Calculated properties

vanadium selenide (VSe2) (R3m, No. 160), P = 3 GPa by rVV10 → density of states within about 0.2 eV of the Fermi energy 0.442 states/eV per atom, average electron speed at the Fermi level 1.922 10⁵ m/s, spin polarization ratio near the Fermi energy -63.03 %, largest local magnetic moment (spin contribution) 0.856 μ_B
yttrium aluminum nitride (Y3AlN) (Pm-3m, No. 221), (111) in-plane biaxial strain of +1.6%, no out-of-plane cell relaxation by DFT-r2SCAN → density of states within about 0.2 eV of the Fermi energy 0.414 states/eV per atom, directionally averaged bare plasma frequency 3.159 eV, ωp (basal plane) 3.155 eV, c-axis Drude plasma frequency 3.168 eV, ρ0λ averaged over transport directions 22.47 10⁻¹⁶ Ω m², (ρλ)_ab 22.49 10⁻¹⁶ Ω m²
As1 Bi1 Lu4 P1 Sb1 (P2/m, No. 10), using the Sc4PAsBiSb cell parameters by SOGGA → density of states within about 0.2 eV of the Fermi energy 0.219 states/eV per atom
Nb-Au-Al compound NbAuAl (I4mm, No. 107) by DFT-PBEsol → density of states within about 0.2 eV of the Fermi energy 0.581 states/eV per atom, average electron speed at the Fermi level 3.712 10⁵ m/s, modulus of rigidity (Hill average) 63.18 GPa, polycrystalline Young's modulus (Hill) 168.6 GPa, directionally averaged bare plasma frequency 4.080 eV, ωp (basal plane) 4.525 eV
Mg-Pd compound MgPd5 (Cmmm, No. 65) by AM05 → density of states within about 0.2 eV of the Fermi energy 1.020 states/eV per atom
Hf-Ru-Fe-Al compound HfRuFeAl (F-43m, No. 216) by DFT-PBEsol → density of states within about 0.2 eV of the Fermi energy 0.973 states/eV per atom, average electron speed at the Fermi level 2.502 10⁵ m/s, spin polarization ratio near the Fermi energy -59.43 %, modulus of rigidity (Hill average) 92.14 GPa, polycrystalline Young's modulus (Hill) 238.8 GPa, C11 312.2 GPa
V-Ir compound V5Ir (Cmmm, No. 65) by DFT-r2SCAN → density of states within about 0.2 eV of the Fermi energy 0.667 states/eV per atom
Pt-Cu-In compound Pt2CuIn (Fm-3m, No. 225) by DFT-PBEsol → density of states within about 0.2 eV of the Fermi energy 0.446 states/eV per atom, average electron speed at the Fermi level 7.266 10⁵ m/s, directionally averaged bare plasma frequency 6.981 eV, ρ0λ averaged over transport directions 8.427 10⁻¹⁶ Ω m²
V2Pt3Zn (P4/mmm) by v2-sregTM → density of states within about 0.2 eV of the Fermi energy 0.593 states/eV per atom
Hf-Zr-Rh compound Hf2ZrRh (P4/mmm, No. 123), under uniaxial strain of +1.6% in the [110] direction by r2SCAN+SOC → density of states within about 0.2 eV of the Fermi energy 0.885 states/eV per atom, average electron speed at the Fermi level 3.430 10⁵ m/s, elastic strain energy 2.123 meV per atom, tension-positive uniaxial stress 2.079 GPa
chromium silicide (Cr3Si) (Fm-3m, No. 225) by DFT (LDA) → density of states within about 0.2 eV of the Fermi energy 0.960 states/eV per atom, average electron speed at the Fermi level 2.967 10⁵ m/s, largest local magnetic moment (spin contribution) 0.000 μ_B
Al-Ga compound AlGa (P-6m2, No. 187), using the MgGa cell parameters by r2SCAN+SOC → density of states within about 0.2 eV of the Fermi energy 0.414 states/eV per atom, average electron speed at the Fermi level 15.27 10⁵ m/s
YZr2N3 (I4/mmm) by rev-vdW-DF2 → density of states within about 0.2 eV of the Fermi energy 0.272 states/eV per atom
VWRhPt (Pmmm), +4.5% shear strain between [100] and [001] by DFT-HSE06 → density of states within about 0.2 eV of the Fermi energy 0.385 states/eV per atom, average electron speed at the Fermi level 7.326 10⁵ m/s, elastic strain energy 16.58 meV per atom, shear stress τ 8.336 GPa
V-Cr-Fe compound V4CrFe (P4/mmm, No. 123), (001) in-plane biaxial strain of +2% by DFT-PBEsol → density of states within about 0.2 eV of the Fermi energy 0.716 states/eV per atom, elastic strain energy 12.72 meV per atom, direction-averaged in-plane stress σip (positive for tension) 8.397 GPa
fcc ErH2 by PBEsol+SOC → density of states within about 0.2 eV of the Fermi energy 1.862 states/eV per atom, largest local magnetic moment (spin contribution) 2.387 μ_B, magnitude of the largest atomic orbital magnetic moment 3.395 μ_B; vs experiment: ordered moment 2.75 μB (powder, for Er, 166Er Mössbauer hyperfine field)
tantalum niobium nitride (TaNb2N3) (P4/mmm, No. 123) by optB86b-vdW → density of states within about 0.2 eV of the Fermi energy 0.780 states/eV per atom
Mg-Au-Sn compound MgAuSn (F-43m, No. 216), using the MgCuSn cell parameters by DFT-r2SCAN → density of states within about 0.2 eV of the Fermi energy 0.305 states/eV per atom, average electron speed at the Fermi level 11.07 10⁵ m/s, directionally averaged bare plasma frequency 7.421 eV, ρ0λ averaged over transport directions 10.82 10⁻¹⁶ Ω m²
Bi1 P1 Sc2 (P63/mmc, No. 194), P = 1.5 GPa by DFT (LDA) → density of states within about 0.2 eV of the Fermi energy 0.633 states/eV per atom
scandium germanide (ScGe) (Cmcm, No. 63) by DFT-HSE06 → density of states within about 0.2 eV of the Fermi energy 0.386 states/eV per atom, average electron speed at the Fermi level 5.914 10⁵ m/s
strontium nickel germanide (SrNiGe2) (R-3m, No. 166) by DFT-HSE06 → density of states within about 0.2 eV of the Fermi energy 0.254 states/eV per atom, average electron speed at the Fermi level 8.398 10⁵ m/s
Sc-Cu compound ScCu2 (P6/mmm, No. 191), using the ScZn2 cell parameters by DFT-r2SCAN → density of states within about 0.2 eV of the Fermi energy 0.702 states/eV per atom, average electron speed at the Fermi level 4.685 10⁵ m/s, directionally averaged bare plasma frequency 5.414 eV, ωp (basal plane) 5.925 eV, c-axis Drude plasma frequency 4.212 eV, ρ0λ averaged over transport directions 9.716 10⁻¹⁶ Ω m²
zirconium vanadium nitride (ZrVN) (P3m1, No. 156) by DFT-HSE06 → density of states within about 0.2 eV of the Fermi energy 0.280 states/eV per atom, average electron speed at the Fermi level 3.661 10⁵ m/s, modulus of rigidity (Hill average) 86.24 GPa, polycrystalline Young's modulus (Hill) 227.9 GPa, C11 380.3 GPa, C12 132.8 GPa
In (I4/mmm, No. 139) by r2SCAN+SOC → density of states within about 0.2 eV of the Fermi energy 0.394 states/eV per atom, average electron speed at the Fermi level 16.65 10⁵ m/s, directionally averaged bare plasma frequency 10.54 eV, ωp (basal plane) 10.48 eV, c-axis Drude plasma frequency 10.65 eV, ρ0λ averaged over transport directions 7.553 10⁻¹⁶ Ω m²; vs experiment: plasma energy 10.9 eV (unrestricted Drude plus two-Lorentz fit)